A sheet of ZrSn2S6 (C2/m) (2 layers) was studied in r2SCAN+D3(BJ), where its valence band maximum below the vacuum level equals 6.94 eV.

Within GGA-PBEsol, orthorhombic Na2Li (Cmcm) is found to have a DOS within ~0.4 eV of EF of 0.475 states/eV per atom, a Drude plasma energy ħω_p averaged over directions of 5.778 eV, a bulk resistivity × MFP, directional mean of 13.38 10⁻¹⁶ Ω m² and a ΔH_mix from the P63/mmc end members Na and Li of 39.88 meV/atom.

Within PBE+D3(BJ), a sheet of PdTa2S3Se3 (Cm) (2 layers) (remark: doubtful) is found to have a work function φ of 5.34 eV.

cubic WAu (Pm-3m) was studied in RPBE, where its mean atomic volume equals 17.2 Å3/atom.

Within GGA-PBEsol, the (100) monoclinic Mn2Au5 surface (C2/m) (thickness t = 4.5 Å) is found to have a work function φ of 4.72 eV.

Within rev-vdW-DF2, wurtzite CdS (P63mc) is found to have a mean atomic volume of 26.0 Å3/atom. Experiment gives CdS (P63mc) a volume of 25.12 Å³/atom (diffraction).

Within GGA-PBE, the (100) surface of AlBP2 (C2/m) (17.7 Å film) is found to have a work function φ of 5.24 eV.

Within LDA, the (100) orthorhombic Ag3Sn surface (thickness t = 9.6 Å) is found to have a surface formation energy of 1.01 J/m^2.